GeTiO4 (P21/c) by PBE => mean distance from the Ti site to its 6 nearest neighbours 1.973 Å
GeSSe (Cc) by PBE => lattice constant a 8.356 Å, lattice constant b 8.415 Å, lattice constant c 6.168 Å, density 3.705 g/cm³, mean distance to the nearest neighbour 2.306 Å, β of the conventional cell 130.6 ° [experiment: GeSSe (α): density = 4 g/cm³]
GeSiO4 (Cmmm) by PBE0 => theoretical band gap 5.31 eV
Co2Ni3Si10 (I4/mmm) by r2SCAN => formation energy -0.41 eV per atom
HfMoS4 (P-4m2) by PBEsol => formation energy -0.78 eV per atom
CdMnTe2 (Cm), shear strain of +1.5% between the [100] and [010] directions by RPBE => largest spin moment on one atom 4.059 μB
SnPtS4 (P2/m), (001) biaxial strain, ε = -2.25% by MACE-MPA-0+D3(BJ) (machine-learned potential) (remark: without LO-TO splitting) => highest zone-center phonon frequency 332 cm⁻¹
TiSe2 (titanium diselenide), two-dimensional structure by PBE (remark: without LO-TO splitting) => highest zone-center phonon frequency 296 cm⁻¹
MnFePdNi (P4mm), shear strain of +3.38% between the [100] and [001] directions by PBEsol => theoretical band gap 0.00 eV
TiSi (titanium monosilicide) (Cmmm), Cmmm symmetry prior to relaxation by PBEsol => density of states within about 0.2 eV of the Fermi level 0.545 states/eV per atom
CuInBi (I4mm) by LDA => formation energy 0.20 eV per atom
HfTi7Si8 (Pm), -2.4% [100] uniaxial strain by PBE => volume 15.0 Å³ per atom
SnPbGe2 (Pmn21), -3% biaxial strain in the (001) plane by LAK => density of states within about 0.2 eV of the Fermi level 0.061 states/eV per atom
cubic perovskite cesium lead bromide by PBEsol => hole mass (harmonic mean over directions) 0.135 m_e, shear modulus (Hill average) 8.71 GPa, Young's modulus (Hill average) 23.00 GPa, elastic constant C11 51.25 GPa, elastic constant C12 6.47 GPa [experiment: CsPbBr3 (Pnma): hole mass = 0.24 m_e (single crystal, angle-resolved photoelectron spectroscopy), Young's modulus = 15.8 GPa]
NbN (niobium nitride) (I41md), (001) biaxial strain, ε = -0.75% by PBE => lattice constant a 2.889 Å, lattice constant c 10.37 Å, density 8.211 g/cm³, mean distance to the nearest neighbour 2.212 Å, shortest distance from N to its first shell of neighbours 2.212 Å, longest distance from N to its first shell of neighbours 2.263 Å [experiment: unstrained NbN (fcc, Fm-3m): density = 8.47 g/cm³]
Sr2ZrSnO6 (Amm2) by LAK (remark: doubtful: it includes the strain energy of another functional's geometry) => formation energy -3.10 eV per atom